Cs2TiSnW2O8(AsO4)2 (space group P1) was studied in r2SCAN meta-GGA, where its density equals 4.60 g/cc, its decomposition energy (negative if stable) equals 40 meV atom⁻¹ and its cohesive energy (E$_{coh}$) equals 5.30 eV atom⁻¹. intermetallic Ag$_{3}$Au$_{3}$In (space group Cm) was studied in r2SCAN meta-GGA, where its net transport spin polarization along the majority-spin direction equals 0.00 %, its lowest plasma frequency ω$_{p}$ along any direction equals 6.88 eV, its largest principal value of the plasma frequency tensor equals 7.97 eV, its resistivity–mean free path product equals 11.3 10⁻¹⁶ Ω m², its best-axis resistivity scaling figure of merit ρ$_{0}$ × λ equals 9.8 10⁻¹⁶ Ω m² and its resistivity–mean free path product along the least favorable axis equals 13.1 10⁻¹⁶ Ω m². MnFeNi6 (space group P4/mmm) was studied in r2SCAN meta-GGA, where its volume per atom equals 11 Å³ per atom. Within r2SCAN meta-GGA, the palladium copper hydride Pd$_{4}$CuH$_{2}$ (space group C2/m) is found to have a net magnetization of 0.0 μB per atom. the sodium niobium molybdenum telluride Na$_{3}$Nb$_{3}$MoTe$_{8}$ (space group P6$_{3}$/mmc) was studied in HSE06 hybrid DFT, where its calculated E$_{g}$^dir equals 1.05 eV and its calculated electronic band gap E$_{g}$ with SOC included equals 0.93 eV. Within anisotropic Eliashberg theory in r2SCAN, intermetallic YSc$_{2}$Rh$_{4}$Al (space group P4/mmm) (spin-orbit: if heavy) is found to have a superconducting transition temperature from anisotropic Eliashberg theory in r2SCAN, including any correction for spin-orbit coupling of 0.0 K. intermetallic NbNi$_{2}$Zn (space group Fm$\bar{3}$m) was studied in revTPSS, where its net magnetization equals 0.0 μB per atom. Within r2SCAN meta-GGA, Mg3B6C (space group P6/m) is found to have a volume per atom of 10 Å³ per atom. Within r2SCAN meta-GGA, β-Y2Si2O7 (space group C2/m) is found to have a volume per atom of 13 Å³ per atom. Experimentally, it has a volume of 12.91 Å³/atom (100 K, diffraction). the barium platinum oxide Ba$_{2}$PtO$_{3}$ (space group Immm) was studied in r2SCAN meta-GGA, where its density equals 8.12 g/cc, its decomposition energy (negative if stable) equals -14 meV atom⁻¹ and its cohesive energy (E$_{coh}$) equals 5.23 eV atom⁻¹. the lithium barium nitride LiBaN (space group Pnma) was studied in r2SCAN+rVV10, where its shear elastic modulus equals 11 GPa and its Young's modulus of elasticity equals 30 GPa. LuAgMgTe3 (space group P63mc) (temperature: 600, bands: hse06, carriers: electrons, doping: 19) was studied in strained cells' stresses (r2SCAN), where its longitudinal (P-wave) modulus fed into AMSET equals 64 GPa. the titanium tungsten carbide Ti$_{2}$WC$_{3}$ (space group P$\bar{3}$m1) was studied in r2SCAN meta-GGA, where its volume per atom equals 10 Å³ per atom. Within r2SCAN+rVV10, AgTe3 (space group Im-3m) is found to have a formation energy from the elements of 0.0 eV atom⁻¹. Within r2SCAN meta-GGA, V3Fe2SiN (space group Fd-3m) (no spin) is found to have a formation energy from the elements of -0.6 eV atom⁻¹. Nb6PbTe (space group P4/nmm) was studied in r2SCAN+rVV10, where its formation energy from the elements equals -0.1 eV atom⁻¹. Within r2SCAN meta-GGA, the beryllium zinc arsenide BeZn$_{8}$As$_{6}$ (space group Cmm2) is found to have a volume per atom of 19 Å³ per atom. YF$_{3}$ (yttrium(III) fluoride) (space group P$\bar{3}$c1) was studied in r2SCAN meta-GGA, where its formation energy from the elements equals -4.5 eV atom⁻¹. Measurements on YF3 (orthorhombic, Pnma) find a formation enthalpy of -410.7 kcal/mol (298 K). Within Boltzmann equation in PET-MAD, on a structure that the potential relaxed and DFT didn't, Ru3PtSb10Te2 (space group P1) (temperature: 300, grain: 50) is found to have a mean phonon thermal conductivity κ$_{ph}$ at 300 K from the Peierls-Boltzmann equation with a learned interatomic potential of 8.96 W m-1 K-1, a phonon thermal conductivity in the direction of highest conductivity at 300 K from Boltzmann transport calculations with an ML potential of 9.42 W m-1 K-1, a LTC in the most thermally resistive direction at 300 K from the phonon Boltzmann equation with MLIP force constants of 8.66 W m-1 K-1, a highest-to-lowest directional ratio of lattice thermal conductivity κ$_{l}$ at 300 K obtained by solving the BTE with a machine learning potential (MLP) of 1.09, an average isotopically pure lattice thermal conductivity at 300 K (BTE, machine-learning potential) of 9.07 W m-1 K-1 and a mean relative phonon linewidth at 300 K (BTE, machine-learning potential) of 0.43 %. BiS$_{2}$ (bismuth disulfide) (space group C2/m) was studied in HSE06 hybrid DFT, where its calculated E$_{g}$^dir equals 1.91 eV. MnFeSi2 (space group P21) (double counting: fixed, bands: pbesol, kelvin: 600) was studied in PBEsol+DMFT at 600 K with a fixed double counting, paramagnetic, with an assumed rate for phonons, where its DMFT resistivity in the paramagnetic state at 600 K equals 219 μΩ-cm and its Seebeck coefficient S of the paramagnetic phase at T = 600 K from DMFT equals 13 μV/K. Within HSE06 hybrid DFT, SrCaLuInTe$_{4}$ (space group P2/m) is found to have a calculated E$_{g}$^dir of 1.69 eV. Within r2SCAN meta-GGA, the (01$\bar{1}$1) surface of K$_{3}$Na$_{3}$MgMn$_{12}$Ga$_{4}$As$_{12}$Te$_{4}$ (space group P$\bar{3}$m1) is found to have a γ$_{surf}$ of 0.5 J/m^2. Within r2SCAN meta-GGA, Mo$_{2}$P (dimolybdenum phosphide) (space group P2$_{1}$/m) is found to have an rms group velocity of electrons at the Fermi energy of 4.00 10⁵ m/s, a plasma energy along the a direction of 3.56 eV, a Drude plasma frequency for E ∥ b of 4.86 eV and a c-axis plasma frequency of 2.62 eV. Hf3Ti2SnB8 (space group P-6m2) was studied in r2SCAN meta-GGA, where its intrinsic resistivity at 300 K equals 10 μΩ-cm. Within r2SCAN+U, the manganese vanadium fluoride MnVF$_{4}$ (space group P2/m) is found to have a volume per atom of 13 Å³ per atom. Zr$_{3}$B$_{4}$S (space group P6$_{3}$/mmc) was studied in r2SCAN meta-GGA, where its formation energy from the elements equals -1.2 eV atom⁻¹. Within r2SCAN meta-GGA, AuSbS$_{2}$ (space group P2$_{1}$/c) is found to have a density of 5.91 g/cc, a decomposition energy (negative if stable) of 21 meV atom⁻¹ and a cohesive energy (E$_{coh}$) of 3.18 eV atom⁻¹. ScTi$_{4}$C$_{4}$O (space group I4/mmm) was studied in r2SCAN meta-GGA, where its shear elastic modulus equals 183 GPa and its Young's modulus of elasticity equals 436 GPa. Within PBEsol+U, AlCr2Nb3O12 (space group P2/c) (remark: without LO-TO splitting) is found to have a highest Γ-point phonon frequency of 831 cm⁻¹. Within harmonic phonons (r2SCAN+U, with PBEsol+U's Born charges), Fe$_{4}$B$_{6}$O$_{13}$ (space group I$\bar{4}$2m) is found to have a lowest optical phonon frequency at Γ from r2SCAN+U (negative if imaginary) of 118 cm⁻¹, a max. phonon frequency at q = 0 (r2SCAN+U, without NAC) of 1085 cm⁻¹, a lowest phonon frequency at cell-doubling wave vectors (r2SCAN+U, negative if imaginary) of 92 cm⁻¹, a largest imaginary phonon frequency (r2SCAN+U, reported as negative, 0 if none) of 0 cm⁻¹, a maximum phonon frequency ω$_{max}$ calculated with r²SCAN+U of 1167 cm⁻¹ and a mean phonon wavenumber at the r²SCAN+U level of 581 cm⁻¹. Within HSE06 hybrid DFT, NaAlO$_{2}$ (sodium aluminum dioxide) (space group I$\bar{4}$2d) is found to have a calculated E$_{g}$ of 5.9 eV.